DFT results

Q: What does HLE17 give for magnesium niobate (MgNb₂O₆) [P2₁/c, no. 14]?
A: The calculated direct band gap is 3.142 eV.
Experiment gives MgNb2O6 (Pbcn) an optical gap of 4.2 eV (single crystal, 15 K, optical absorption edge).

Task: estimate the BEEF-vdW result for SrGaSb [P3m1, no. 156].
Answer: calculated direct band gap 0.806 eV

Q: What does HSE06 hybrid DFT give for InGa₄P₂As₃ [R3m, no. 160]?
A: The calculated direct band gap is 1.376 eV.

Task: estimate the HSE06 hybrid DFT result for GaAl₂As₃ [Imm2, no. 44].
Answer: calculated direct band gap 2.312 eV

Task: estimate the HSE06+D3 result for AuPS₂ [Pm, no. 6] (biaxially strained by +2% in the (100) plane, cell otherwise fixed).
Answer: calculated direct band gap 1.576 eV, strain energy 7.676 meV per atom and mean in-plane stress σ_∥ (positive = tensile) 2.418 GPa

Task: estimate the HSE06 hybrid DFT result for B₇N₄P₃ [I-4m2, no. 119].
Answer: calculated direct band gap 1.644 eV

Task: estimate the evGW@r²SCAN result for Sc₂InAl₂N₅ [R3m, no. 160].
Answer: calculated direct band gap 3.365 eV

Q: What does SCAN give for InSnTe₃ [P-31m, no. 162]?
A: The calculated direct band gap is 0.594 eV.

Task: estimate the DFT-LDA result for CsCdCuSe₂ [Cmme, no. 67].
Answer: calculated direct band gap 1.783 eV

Task: estimate the BEEF-vdW result for CsRb₅Au₂Br₄ [C2/m, no. 12] (-1% (001) biaxial strain).
Answer: calculated direct band gap 3.295 eV

Q: What does WC give for KRbAg2O4 [Amm2]?
A: The calculated direct band gap is 1.458 eV.

Q: What does DD-RSH-CAM give for Ca2CdO3 [P-3m1] (on the lattice of Ca2MgO3)?
A: The calculated direct band gap is 6.209 eV.

Q: What does r²SCAN+rVV10 give for MgAg₂SnSe₄ [I-42m, no. 121]?
A: The calculated direct band gap is 0.456 eV.

Task: estimate the DD-r²SCANH result for Ga₂AlPAs₂ [I-4m2, no. 119] (-0.8% (001) biaxial strain).
Answer: calculated direct band gap 2.321 eV

Q: What does rMGGAC give for K₂HgTe₂ [I4/mmm, no. 139]?
A: The calculated direct band gap is 2.395 eV.

Task: estimate the DFT-LDA result for Mg2CdN2 [C2/m] (on the lattice of Mg2ZnN2).
Answer: calculated direct band gap 1.042 eV